Calculated properties

Calculations on Y2IrGe2 in C2/m with r2SCAN meta-GGA yield a calculated band gap of 0.00 eV.
As measured, Ag3AuTe2 (I4132) has a band gap of 0.58 eV (cubic petzite, powder, 300 K, UV-Vis-NIR diffuse reflectance). Calculations on Ag3AuTe2 in I4132 with G0W0 with spin-orbit coupling yield a calculated band gap of 0.37 eV.
Calculations on AgSbBr4 in P2/c with HSE06 hybrid DFT yield a calculated band gap of 3.04 eV.
With HSE06 hybrid DFT, we obtain for NaAlO2 (sodium aluminate) in Pna21 a calculated band gap of 5.68 eV.
With HSE06 hybrid DFT, we obtain for LuY15Ge16O56 in R-3m a calculated band gap of 5.19 eV.
With DD-RSH-CAM with spin-orbit coupling, we obtain for Ba2La2Se5 in Cmce a calculated band gap of 2.30 eV.
Calculations on Bi3Ta12SbO36 in Cm with r2SCANh yield a calculated band gap of 4.05 eV.
With HSEsol, we obtain for Zn7AlSn8As16 in I-4 a calculated band gap of 0.00 eV.